First-principles data

We ran GGA-PBEsol on a La_Sr center in SrAg2 [#74] (with 12.5% lanthanum) and found that its DOS within ~0.4 eV of EF is 0.457 states/eV per atom.
When a (110)-oriented film of VFe (~10 Å thick, outermost V replaced by Al) is calculated with GGA-PBE, the magnetic moment per atom is 0.20 μB per atom.
We ran SevenNet-l3i5 (machine-learned potential) on the PtNiSi2 (100) surface [#31] (7.0 Å thick) and found that its surface energy γ is 1.49 J m⁻².
When an O_N center (site 3 of 3) in Ga3AlN3As [#156] (1/12 substitution) is calculated with GGA-PBE, the lattice parameter along the a axis is 3.411 Å, the c is 11.38 Å, the mean dopant-site bond length (CN = 4) is 2.066 Å and the volume change per atom is 1.290 %.
When a neutral As vacancy (site 1 of 2) in Al4PSbAs2 [I-4] (32-atom cell) is calculated with AM05 (remark: doubtful), the total magnetization of the cell is 0.333 Bohr magnetons and the largest on-site spin moment is 0.084 Bohr magnetons.
We ran GGA-PBEsol on Al [#225] and found that its average volume per atom is 16.2 Å3/atom. In the lab, it shows a volume of 16.60 Å³/atom (diffraction).
We ran AM05 on the Cu2NiSn (010) surface [#11] (4.3 Å thick) and found that its DOS within ~0.2 eV of EF is 0.646 states/eV per atom.
We ran GGA-PBE on CdTiO3 [#161] and found that its average volume per atom is 11.7 Å3/atom. In the lab, CdTiO3 (Pna21) shows a volume of 11.03 Å³/atom (diffraction).
When ordered Sc0.75Al0.25N [#139] is calculated with GGA-PBE, the lattice parameter along the a axis is 4.455 Å and the c is 8.775 Å.
When a Pb_In center (site 2 of 3) in ordered In0.6Al0.4N [#160] (1/12 substitution) is calculated with r²SCAN+rVV10, the ΔE_sub is 2.49 eV.
We ran GGA-PBE on RuNiAgAl2 [#107] and found that its lattice parameter along the a axis is 3.151 Å and its c is 14.40 Å.
When a neutral V_N center (site 1 of 2) in β-Ge3N4 (28 atoms per supercell) is calculated with rSCAN (remark: doubtful), the total magnetization of the cell is 0.408 Bohr magnetons and the largest on-site spin moment is 0.057 Bohr magnetons.
When NiPt15 [#229] is calculated with LDA, the DOS within ~0.4 eV of EF is 1.632 states/eV per atom.
When ordered Sn0.25Ge0.25Si0.5O2 [#71] is calculated with MACE-MPA-0+D3(BJ) (machine-learned potential), the VRH shear modulus G is 142.0 GPa, the isotropic Young's modulus in the Voigt–Reuss–Hill (VRH) scheme is 357.2 GPa, the highest Γ-point phonon frequency of the simulation cell is 895.8 cm⁻¹, the excess enthalpy over a mechanical mixture of Cmmm GeSiO4 and Cmmm SnSiO4 is 25.42 meV per atom, the polycrystalline Poisson's ratio ν (Hill average) is 0.258 and the vL (polycrystal) is 8.880 km s⁻¹.
When a (0001)-oriented film of WSi2 (~9 Å thick, outermost Si replaced by Sn) is calculated with GGA-PBEsol, the DOS within ~0.2 eV of EF is 0.704 states/eV per atom.
When NiCuSi [F-43m] is calculated with GGA-PBEsol, the average volume per atom is 12.9 Å3/atom.